Calculated properties

[PET-MAD-S 1.6 (machine-learned potential)] hexagonal NbAu₂ (P6/mmm), under biaxial strain of -4.5% in the (112̄0) plane: mean atomic volume = 16.3 Å³/atom; vs experimental value: unstrained NbAu2 (P6/mmm): volume = 16.69 Å³/atom (diffraction)
[DFT-LDA] tetragonal ordered PbSe₀.₅S₀.₅ (P4̄m2): mean atomic volume = 35.6 Å³/atom
[r2SCAN meta-GGA] tetragonal Sc₅Pt₄Zn (P4/mmm): mean atomic volume = 17.9 Å³/atom
[PET-OMat-S (machine-learned potential)] RhNi7 (Fm-3m), -2.4% biaxial strain in the (001) plane: mean atomic volume = 11.0 Å³/atom